Computed values

formula	symmetry	system	theory	remark	result	experiment
BeZnTe2	P-4m2	+1.5% uniaxial strain along [001]	WC	-	total energy per atom referenced to zero strain 0.917 meV per atom; uniaxial stress σ (positive in tension) 0.883 GPa	-
Sc2O2ClBr	Pmm2	-	HSE06+D3(BJ)	-	volume per atom 19 Å^3/atom	-
Co-Pt-Ni compound CoPt2Ni2	I4mm	-	DFT (PBEsol)	-	bulk elastic modulus 249 GPa	-
WMoSc2Mg2O8	C2/m	under 10 GPa pressure	HSE06 hybrid DFT	not the ground state	computed band gap E_g 1.5 eV	-
HfZnSiO5	C2/c	-	r2SCAN meta-GGA	doubtful	directionally averaged hole effective mass (harmonic mean) 3.140 m_0	-
ZrAuGa	F-43m	-	DFT (PBEsol)	-	computed E_g (direct) 0.618 eV	-
CsFrAt2	P4/mmm	-0.8% isotropic strain within the (001) plane	r2SCAN+rVV10+SOC	-	total energy per atom referenced to zero strain 0.526 meV per atom; mean in-plane stress σ_∥ (positive = tensile) -0.206 GPa	-
Ir3Mn3Mo3SiGe2	Imm2	-	MACE-MPA-0 (machine-learned potential)	-	bulk elastic modulus 238 GPa	-
Pb4SSeTe2	R3m	-	DFT (PBEsol)	without LO-TO splitting	highest-frequency Γ mode without LO–TO splitting 188 cm⁻¹	-
delafossite cuprous aluminate	R-3m	-	SCAN	-	computed band gap E_g 2.2 eV	-
Sc-Ir-Ru-Tl compound Sc6Ir3RuTl2	I4mm	-	DFT (PBEsol)	-	bulk elastic modulus 103 GPa	-
Y-Au-Ga compound Y3Au2Ga	P4/mmm	-	r2SCAN meta-GGA	-	lowest q = 0 optical phonon frequency ν_opt (minus sign if imaginary) 45.68 cm⁻¹	-
Mo2Pt3Ag3	Amm2	-	BLYP	doubtful: it includes the strain energy of another functional's geometry	formation energy from the elements 0.3 eV/atom	-
lanthanum scandium indium nitride LaScInN3	Imm2	-	mBEEF	-	directionally averaged hole effective mass (harmonic mean) 0.669 m_0	-
Cs2AuAs	Cmcm	+1.5% biaxial strain in the (001) plane	AM05	-	volume per atom 37 Å^3/atom	-
Ag2Al2SSe3	C2	-	DFT-LDA	-	electron effective mass 0.14 m_0	-
Sn2GePb5	Pm	-	r2SCAN meta-GGA	-	computed band gap E_g 0.0 eV	-
Mo-Cu-Al compound Mo5CuAl2	P-4m2	-	DFT (PBEsol)	-	lowest q = 0 optical phonon frequency ν_opt (minus sign if imaginary) 94.65 cm⁻¹; phonon resistivity ρ_ph perpendicular to c at T = 300 K 112.6 μΩ-cm; phonon-limited resistivity along the c axis at 300 K 110.2 μΩ-cm; total EPC strength λ 0.905; mean free path of electrons at 300 K 1.584 nm	-
NiSnO3 (nickel stannate)	R-3	uniaxial strain ∥ [11-20]: -0.75%	r2SCAN meta-GGA	-	net magnetization 0.4 μB/atom	-
AlIn3NSb3	Amm2	-	DFT (PBEsol)	-	volume per atom 28 Å^3/atom	-
V5WC3	P3m1	-	r2SCAN meta-GGA	-	phonon resistivity ρ_ph perpendicular to c at T = 300 K 29.43 μΩ-cm; phonon-limited resistivity along the c axis at 300 K 20.69 μΩ-cm; total EPC strength λ 0.318; mean free path of electrons at 300 K 6.840 nm	-
ScZr4Sn	Cmmm	-	r2SCAN meta-GGA	-	density 6.379 g/cc; average nearest-neighbor distance ⟨d_NN⟩ 3.081 angstrom; lattice constant a 4.396 angstrom; lattice constant b 14.50 angstrom; cell length c 4.318 angstrom; ⟨d⟩ from the Sn site to its 12 NNs 3.221 angstrom	-
orthorhombic SnWO4	-	+2.25% isotropic strain within the (100) plane	HSE06 hybrid DFT	doubtful: the cell may not be fully relaxed; without LO-TO splitting	highest-frequency Γ mode without LO–TO splitting 997 cm⁻¹	unstrained SnWO4 (Pnna): highest zone-centre phonon 778 cm⁻¹ (powder, micro-Raman spectroscopy)
potassium silver zirconium selenide KAg3ZrSe4	P-43m	-	GAM	-	static dielectric constant 7	-